Computed values

Crystal	Symmetry	Case	lab value	Theory	Remark	Result
copper (Cu)	Fm-3m	kink site along the close-packed B step edge, with a triangular microfacet, on the (111) face, using the kinked (9 11 5) surface without reconstruction, kink separation 6.3 Å, terraces of width 7.3 Å	-	RPBE on rescaled PBEsol geometries	the same calculation in r2SCAN+rVV10 missed its lab check; not converged with the slab's thickness or the k-mesh	kink formation energy E_k 119 meV; mean thermal kink spacing x_0 (independent-kink estimate, 25 °C) 13 nm; mean thermal kink spacing x_0 (independent-kink estimate, 200 °C) 2.6 nm; mean thermal kink spacing x_0 (independent-kink estimate, 400 °C) 1.2 nm
surface reaction TiBr2* → TiBr* + Br* on the Al-terminated γ-TiAl(110) surface	-	-	-	optB88-vdW//rev-vdW-DF2	the same calculation in rev-vdW-DF2 missed its lab check	activation energy from the adsorbed reactant 0.80 eV
osmium (Os)	P63/mmc	growth-type intrinsic stacking fault (I1) on (0001), 3% tensile strain normal to the plane, including the work done against the constant normal stress	-	RPBE on r2SCAN geometries	not checked against measurements	fault energy per unit area 282 mJ/m²
YNi2Si2	I4/mmm	-	a = 3.959, c = 9.55 Å (diffraction)	DFT (PBEsol)	-	a-axis lattice constant 3.9218 angstrom; lattice constant c 9.4598 angstrom
tetragonal STO	-	substitutional Cu impurity at the Ti site (Cu_Ti), charge -1, spin 1, about C1 symmetry, nucleus: O with 2 Ti at 1.95 to 2.00 Å and 2 Sr at 2.68 to 2.69 Å, 5.84 Å from the atom with the most spin, mean of 2 alike	-	hybrid DFT (HSE06)	some of the distortion may be the host's own	p-orbital spin population in the atom's PAW sphere 0.009 electrons
otherwise H-passivated Si(001)-(2×1) surface	-	band of the bend of GeH bonded to Ge and Si (the lower in wavenumber of 2 such; one mode per cell) at the reacting site after the step GeH3* → GeH* + H2(g) (at the two atoms of one dimer (Ge-GeH3 and Ge-H)), slab model with a cell area of 2.4 nm²	-	rev-vdW-DF2	not checked against measurements; the product may have lower forms	out-of-plane IR intensity per cell 0.2 km/mol
the gas-phase reaction Sn(OEt)4 → Sn(OEt)3 + OEt	-	-	-	r2SCAN-D4//PBE0-D3(BJ)	not checked against measurements	bond dissociation enthalpy (BDE) at 298 K 281.8 kJ mol⁻¹
SiO2 on (111)-oriented Si	-	Si dangling bond (backed by three Si, a centre of the Pb family) near the interface, z = 0.8 Å into Si, with z = 0 at interface 2	-	DFT (r2SCAN)	one site in one model; the same calculation in HSE06 failed its lab check	U_eff = E(q+1) + E(q−1) − 2E(q) at q = 0 0.86 eV
OsAl	Pm-3m	off-center N_Al	-	DFT (PBEsol)	not checked against measurements	ΔE_f relative to the most stable N site (Os-rich limit set by E_f = 0 for a native defect) 1.60 eV; ΔE_f relative to the most stable N site (Al-rich limit set by E_f = 0 for a native defect) 2.67 eV; ΔE_f relative to the most stable N site (midpoint chemical potentials) 2.14 eV
gas-phase ion-pair formation e⁻ + SiF4(PMe3) → SiF3(PMe3)⁺ + F⁻ + e⁻	-	-	-	r2SCAN-D4//ωB97X-D3(BJ)	not checked against measurements	thermochemical onset at 0 K 8.06 eV
amorphous InGaZnO4	-	Zn atom (bonded to 4 O; 3.55 Å from the defect) at an O vacancy holding one H (charge +1; as H on metal; the missing O was bonded to 1 Ga and 2 Zn; nearest metals Zn at 1.8 Å, Zn at 2.6 Å, Ga at 3.5 Å, Zn at 3.6 Å and Zn at 3.6 Å)	-	LAK on r2SCAN geometries	such values missed their lab check; a learned potential made the glass; includes a lasting rearrangement of the glass	⁶⁷Zn C_Q 37.8 MHz
gas-phase dissociation PH2Me → PHMe + H	-	-	-	PBE0-D3(BJ)//ωB97X-D3(BJ)	not checked against measurements	bond strength (BDE, 0 K) 3.29 eV
CH2⁺ + N dissociation channel of the isolated, rearranged H2CN⁺ ion	-	parent molecule: methaniminyl radical	-	ωB97M-V//ωB97X-D3(BJ)	not checked against measurements	ΔE_diss(0 K) 9.39 eV
bare Ru(0001) surface	-	O atom (bonded to C, and to Ru of the surface; one of 2 alike) of intact adsorbed RuCpEt(CO)2, coverage = 0.99/nm2	-	PBEsol ΔSCF on r2SCAN+rVV10 geometries	not checked against measurements; at best metastable, as a reacted form is lower	core-level O 1s binding-energy shift (relative to O bonded to C in gaseous RuCpEt(CO)2, after adding the adsorbate-free surface's work function) -2.62 eV
one Fe atom on free-standing pristine monolayer 1T-ZrS2	-	at the transition state for passing through	-	r2SCAN+rVV10	-	out-of-plane distance from the center plane of the sheet 0.20 angstrom; Q_B(Fe) 0.49 e; Hirshfeld magnetic moment of Fe 2.49 μB; total spin moment of the cell 2 μB; nearest-neighbor Fe–S distance 2.18 angstrom; nearest-neighbor Fe–Zr distance 2.48 angstrom
Y-doped polar orthorhombic ZrO2 (Pca2₁) with Y on 6.25% of cation sites and charge-compensating vacancies on 1.56% of O sites	-	Zr30Y2O63 SQS (one configuration), (001) film, in-plane strain -2% biaxial, single domain, long axis labelled 1, polarization axis labelled 3 with its sense taken from the fluorite parent	-	r2SCAN+rVV10	-	clamped-ion elastic stiffness C33 435 GPa